Calculated properties

At the LDA (VWN) level, tetragonal SbO₂F (P4/mmm) shows an average DOS within approximately ±0.2 eV of the Fermi level of 0.126 states/eV per atom.

According to PBE+U, orthorhombic EuFeCo₄ (Immm) has a ΔE_f of 0.09 eV per atom.

According to MACE-MPA-0 (machine-learned potential), zinc-blende indium(III) phosphide (F4̄3m) (remark: without LO-TO splitting) has a top zone-centre optical mode of 282 cm-1. Measurements on it find a highest zone-centre phonon of 305 cm⁻¹ (zinc blende, single crystal, 300 K, Raman scattering).

According to HSE06@PBE, monoclinic Sb₂AsPO₁₀ (C2) (under uniaxial strain of +1.5% in the [001] direction) has a theoretical band gap E_g of 3.66 eV.

At the DFT-r2SCAN level, Pb2GeSn (P3m1) shows a cell parameter a of 4.569 angstrom, a lattice constant c of 15.52 angstrom, a ρ of 7.169 g cm⁻³, a mean NN distance of 2.807 angstrom, a minimum first-shell distance around Pb of 2.762 angstrom and a longest Pb bond length in the first coordination shell of 2.989 angstrom.

According to DFT (LDA), B2 RuAl (Pm-3m) has a compression modulus of 232 GPa. In the lab, RuAl (Pm-3m) shows a bulk modulus of 208 GPa (polycrystal, experimental column of Table 8).

At the DFT-r2SCAN level, Li2GaAlGe2 (P-4m2) (remark: doubtful: it includes the strain energy of another functional's geometry) shows a configurational energy (R3m ordering taken as zero) of 0.697 meV atom⁻¹.

At the Stillinger-Weber (force field) level, monoclinic ordered CdS₀.₂₅Se₀.₃₇₅Te₀.₃₇₅ (Pm) shows an atomic volume of 29.1 Å³ per atom.